First-principles data

Q: What does SevenNet-l3i5+D3(BJ) (machine-learned potential) give for Sc2InAlO6 (P-6m2)?
A: The cell volume per atom is 12 A^3/atom.

Q: What does r2SCAN+D3(BJ) give for hexagonal ordered In0.5Ga0.5Te (No. 187)?
A: The computed electronic band gap is 0.4 eV.

Q: What does GGA-PBE give for zinc-blende GaP (F-43m)?
A: The cell volume per atom is 21 A^3/atom.
In experiments on it, the volume is 20.24 Å³/atom (diffraction).

Task: estimate the GGA-PBE result for tetragonal Ba3Zr2S4Te3 (No. 107) (pressure: 4 GPa).
Answer: density of states N(E) averaged over approximately EF ± 0.4 eV 0.157 states/eV per atom

Task: estimate the MACE-MPA-0 (machine-learned potential) result for orthorhombic Sr6CGeO2 (No. 44).
Answer: lowest Γ-point phonon frequency excluding acoustic modes (imaginary reported as negative) -35.07 cm⁻¹

Q: What does LDA (VWN) give for rhombohedral InSbSe2Te (No. 160) (keeping the BiSbSe2Te lattice)?
A: The computed electronic band gap is 0.4 eV.

Task: estimate the DFT-LDA result for CuAu-ordered Al0.5Ga0.5As.
Answer: cell volume per atom 22 A^3/atom

Task: estimate the optB88-vdW result for hcp Ta (No. 194) (remark: without LO-TO splitting).
Answer: highest optical phonon frequency at Γ 184 cm⁻¹

Q: What does rigid-ion Morse (force field) give for Ba2ZrSnO6 (Fm-3m) (at 6 GPa)?
A: The cell volume per atom is 14 A^3/atom.

Task: estimate the GGA-PBE result for cubic RbNaTiF6 (No. 216).
Answer: crystallographic density Dx 2.915 g cm⁻³, average nearest-neighbor distance 2.072 Å, unit-cell parameter a 8.508 Å and mean Rb-site bond distance (CN = 12) 3.017 Å

Q: What does GGA-PBE give for tetragonal Ag2SnPbI6 (No. 83) (remark: doubtful)?
A: The density of states N(E) averaged over approximately EF ± 0.2 eV is 0.012 states/eV per atom.

Task: estimate the GGA-PBEsol result for trigonal ordered MnZn0.5Hg0.5Sb2 (No. 164) (remark: not the ground state).
Answer: cell volume per atom 21 A^3/atom

Task: estimate the MACE-MPA-0 (machine-learned potential) result for tetragonal HfCo4Al8 (No. 139) (biaxial ε∥ = +1.5%, (110) plane).
Answer: cell volume per atom 14 A^3/atom

Q: What does PET-OMat-S+D3(BJ) (machine-learned potential) give for hexagonal GaNbC2 (No. 186)?
A: The heat of formation is 0.4 eV atom⁻¹.

Task: estimate the PBE+U result for orthorhombic Ba5VSn4O15 (No. 65).
Answer: cell volume per atom 14 A^3/atom

Task: estimate the GGA-PBE result for Zn3Ge3P4F4 (Imm2) (at 1.5 GPa) (remark: doubtful).
Answer: maximum first-shell F–neighbour separation r_max 2.083 Å